Compound & Symmetry & System & Functional & Remark & Incompressibility [GPa] & experiment \\
\hline
trigonal TiNbNi$_2$Cd$_2$ & P$\bar{3}$m1 & - & PET-OMat-S (machine-learned potential) & - & 134 & - \\
tetragonal VMoNi$_8$ & P4/m & - & r²SCAN & - & 243 & - \\
AuCuS & Cmcm & - & optPBE-vdW & - & 56 & - \\
rhombohedral CrAlF$_6$ & R$\bar{3}$ & - & MACE-MPA-0 (machine-learned potential) & - & 32 & - \\
trigonal TiNbInC & P$\bar{3}$m1 & lattice parameters set to HfNbInC values & MACE-MPA-0 (machine-learned potential) & - & 98 & - \\
monoclinic Ni$_2$AuAgSn$_4$ & P2/m & - & GGA-PBEsol & - & 106 & - \\
rhombohedral ScRh$_4$Al$_3$ & R$\bar{3}$m & - & MACE-MPA-0 (machine-learned potential) & - & 186 & - \\
C6H5IN2 & P-1 & - & rVV10 & - & 9 & - \\
YPdMn & Pmma & - & GGA-PBEsol & not the ground state; doubtful & 114 & - \\
monoclinic Co$_2$Pt$_3$Ni$_3$ & Cm & - & PET-OMat-S (machine-learned potential) & - & 212 & - \\
tetragonal distrontium iridium tetroxide (Sr$_2$IrO$_4$) & P4/mmm & - & SevenNet-0 (machine-learned potential) & - & 57 & Sr2IrO4 (I41/acd): bulk modulus 162 GPa (20 K, synchrotron powder XRD in a diamond anvil cell with helium) \\
HfCo4Zn2Ge & P4/mmm & - & MACE-MPA-0 (machine-learned potential) & - & 187 & - \\
hexagonal indium selenobromide (InSeBr) & P6$_3$mc & - & LDA & doubtful: the cell is unstable against strain in DFT & 28 & - \\
triclinic sodium manganese(III) oxide (NaMnO$_2$) & P$\bar{1}$ & - & PET-OMat-S (machine-learned potential) & - & 89 & - \\
cubic LiTiRhGe & F$\bar{4}$3m & - & PET-OMAD-S (machine-learned potential) & - & 145 & - \\
cubic Ag$_3$TlTiS$_4$ & P$\bar{4}$3m & - & BEEF-vdW & - & 29 & - \\
tetragonal AlB$_4$N$_5$ & I$\bar{4}$m2 & - & PET-MAD-S 1.6+D3(BJ) (machine-learned potential) & - & 320 & - \\
La2AgSi & Fm-3m & - & PET-OMAD-S (machine-learned potential) & - & 63 & - \\
tetragonal Li$_2$CuCl$_3$ & I4/mmm & - & GGA-PBEsol & - & 46 & - \\
tetragonal FePd$_2$Al$_3$ & P4/mmm & - & GGA-PBEsol & - & 178 & - \\
monoclinic Ni$_2$Cu$_4$Al$_7$Sn & Pm & - & MACE-MPA-0 (machine-learned potential) & - & 100 & - \\
tetragonal CrRhPtPd & P4mm & - & MACE-MPA-0 (machine-learned potential) & - & 212 & - \\
tetragonal BaScGeF & P4/nmm & - & GGA-PBEsol & - & 43 & - \\
rhombohedral AlZn$_2$SbO$_6$ & R3 & - & GGA-PBEsol & - & 202 & - \\